DFT results

| crystal | symmetry | system | theory | remark | result | experimental value |
|---|---|---|---|---|---|---|
| Rb2NaAsF6 | Fm-3m | Mg substituting for Na, 1 in 4 | DFT-r2SCAN | - | ΔE_sub 0.35 eV | - |
| Ba3Pd3Cu | C2/m | - | rMS-RPBEl | - | electronic DOS in a window of about ±0.4 eV centered on the Fermi energy 0.378 states/eV per atom | - |
| TiTaW2 | P-3m1 | - | rev-vdW-DF2 | - | electronic DOS in a window of about ±0.4 eV centered on the Fermi energy 1.038 states/eV per atom | - |
| TaMo4S10 | Cm | neutral S vacancy (site 6 of 10), 30-atom cell | r2SCAN+SOC | - | electronic DOS in a window of about ±0.4 eV centered on the Fermi energy 0.245 states/eV per atom | - |
| zinc metastannate | R32, rhombohedral | substitutional germanium impurity at the tin site, 12.5% Ge substitution | DFT-PBEsol | - | theoretical widest DOS gap near the Fermi level EF 1.161 eV; theoretical energy gap between occupied and unoccupied states 1.161 eV | undoped ZnSnO3 (R-3): band gap = 3.7 eV (powder, optical absorption) |
| K2HgTe2 | Ibam, orthorhombic | substitutional selenium impurity at the tellurium site, sublattice concentration 1/12 | r2SCAN+rVV10 | doubtful: it includes the strain energy of another functional's geometry | ΔE_sub -0.19 eV | - |
| Ti5Ge3 | P6_3/mcm, hexagonal | substitutional tungsten impurity at the titanium site (8-fold site), sublattice concentration 1/20 | DFT-HSE06 | - | electronic DOS in a window of about ±0.4 eV centered on the Fermi energy 0.441 states/eV per atom | - |
| rock salt magnesium selenide | - | substitutional germanium impurity at the selenium site, sublattice concentration 1/27 | r2SCAN+D3(BJ) | - | total magnetic moment per cell 2 μ_B; largest atomic spin magnetic moment 0.751 μ_B | - |
| CdHgZn3Te5 (11-20) surface | R3m, rhombohedral | 6.6 Å thick film | DFT-r2SCAN | - | theoretical band gap Eg 1.75 eV | - |
| ScCoCuSn | F-43m, cubic | substitutional iron impurity at the copper site, sublattice concentration 1/8 | vdW-DF2 | - | electronic DOS in a window of about ±0.4 eV centered on the Fermi energy 0.807 states/eV per atom | - |
| Sr2ScBiO6 | R-3 | - | DFT-r2SCAN | doubtful | harmonic average of the effective mass of holes over crystal directions 2.938 m_e | - |
| BaCa3Zr2Ti2O12 | R3m, rhombohedral | - | DFT-PBEsol | - | harmonic average of the effective mass of holes over crystal directions 1.428 m_e | - |